Computed values

Mg<sub>3</sub>La<sub>3</sub>Zn<sub>2</sub>Al (P-62m, hexagonal) by DFT-PBEsol → atomic volume 24.7 Å³ per atom
Al<sub>4</sub>Se<sub>3</sub>SCl<sub>4</sub> (P1, triclinic) by rVV10 → atomic volume 25.7 Å³ per atom
TaWO<sub>4</sub> (P-42<sub>1</sub>m, tetragonal) by DFT (LDA) → atomic volume 11.2 Å³ per atom
theta-Al<sub>2</sub>O<sub>3</sub> by r2SCAN+rVV10 → atomic volume 9.3 Å³ per atom; vs experimental value: volume = 9.37 Å³/atom (diffraction)
SrTaNO<sub>2</sub> (P4mm, tetragonal) by WC → atomic volume 13.3 Å³ per atom
chalcopyrite MgSiAs<sub>2</sub>, pressurized to 2 GPa by DFT-PBEsol → atomic volume 22.7 Å³ per atom
BNbO<sub>4</sub> (I-4, tetragonal) by AM05 → atomic volume 18.3 Å³ per atom; vs experimental value: BNbO4 (I41/amd): volume = 8.81 Å³/atom (diffraction)
antiperovskite Mn4N (Pm-3m) by HSE03 → atomic volume 13.6 Å³ per atom; vs experimental value: volume = 11.57 Å³/atom (diffraction)
Sc<sub>6</sub>CoO<sub>12</sub> (R-3, rhombohedral) by SevenNet-l3i5 (machine-learned potential) → atomic volume 11.3 Å³ per atom
Cs<sub>2</sub>Mg<sub>2</sub>AsSb (P4mm, tetragonal) by PBEsol+D3 → atomic volume 31.7 Å³ per atom
CsBr2 (C2/m) by DFT-HSE06 → atomic volume 48.5 Å³ per atom
TiNi<sub>2</sub>Si<sub>2</sub> (I4/mmm, tetragonal) by OFR2 → atomic volume 12.7 Å³ per atom